NiPdTe4 (P2/m, monoclinic) by DFT-PBE → average volume per atom 25.0 Å3/atom
AlGaN6Sc4 (P4/nmm, tetragonal), superlattice period 2 + 2 by SevenNet-0 (machine-learned potential) → average volume per atom 10.7 Å3/atom
AsOsP (P21212, orthorhombic), superlattice period 2 + 2 by DFT-PBEsol → average volume per atom 15.8 Å3/atom
Co2Cu4NiPt (P4mm, tetragonal), superlattice period 2 + 2 by EAM (force field) → average volume per atom 11.8 Å3/atom
C4CdHgIn2Sc2 (P-4m2, tetragonal), superlattice period 1 + 1 by DFT-PBE → average volume per atom 17.5 Å3/atom
NW (P63/mmc, hexagonal) by PW91 → average volume per atom 10.2 Å3/atom [measured: NW (P-6m2): volume = 10.23 Å³/atom (diffraction)]
ZnHg2STe2 (P3m1) by DFT (LDA) → average volume per atom 28.4 Å3/atom
TaWS4 (P-6m2) by rev-vdW-DF2 → average volume per atom 18.6 Å3/atom
rock salt MgTe by PBE+D2 → average volume per atom 26.2 Å3/atom [measured: MgTe (P63mc): volume = 32.42 Å³/atom (diffraction)]
AuBi8Pd (C222, orthorhombic) by MACE-MPA-0 (machine-learned potential) → average volume per atom 29.6 Å3/atom
BaMoO6SrZn (R-3m, rhombohedral), superlattice period 2 + 2 by PET-OMAD-S+D3(BJ) (machine-learned potential) → average volume per atom 12.5 Å3/atom
Pb2CSn (P3m1) by DFT-PBE → average volume per atom 26.7 Å3/atom